With HISS, we obtain for ordered Pd2In0.5Ga0.5Al2 in C2/m, No. 12 (-3% uniaxial strain along [001], other dimensions held) a calculated electronic band gap of 0.00 eV.
Calculations on YC in Cmcm, No. 63 with HSE06 yield a calculated electronic band gap of 0.00 eV.
With r2SCAN, we obtain for LaCuSi in P6_3/mmc, No. 194 a calculated electronic band gap of 0.00 eV.
Calculations on chalcopyrite MgSiAs2 in I-42d, No. 122 (+0.8% biaxial strain in the (100) plane) with DD-r²SCANH yield a calculated electronic band gap of 2.00 eV. In the lab, unstrained MgSiAs2 (I-42d) shows an optical gap of 1.83 eV (at an unstated temperature).
Calculations on ordered GaP0.5As0.25Sb0.25 in Pmm2, No. 25 with r2SCAN yield a calculated electronic band gap of 0.79 eV.
With PBEsol, we obtain for CsTlO2 in R-3m, No. 166 (-2.25% biaxial strain in the (0001) plane, other dimensions held) a calculated electronic band gap of 1.28 eV.
With HSE12, we obtain for Sr2CrNbO6 in C2/m, No. 12 (remark: not the ground state) a calculated electronic band gap of 4.02 eV. In experiments on Sr2CrNbO6 (Fm-3m), the band gap is 2.36 eV (diffuse reflectance).
With r2SCAN, we obtain for MgHfPtZn in F-43m, No. 216 (+1.5% biaxial strain in the (001) plane, other dimensions held) a calculated electronic band gap of 0.00 eV.
With HSE06, we obtain for Ge4SSeTe2 in R3m (at 1.5 GPa) a calculated electronic band gap of 0.56 eV.
With PBE0, we obtain for Be6ZnS2Se5 in R3m, No. 160 a calculated electronic band gap of 3.33 eV.
Calculations on NaAgGa2Te4 in I-4, No. 82 (-1.5% biaxial strain in the (001) plane) with HSE06 yield a calculated electronic band gap of 1.67 eV.
With mBJ, we obtain for NaAgN2O6 in R-3 a calculated electronic band gap of 3.33 eV.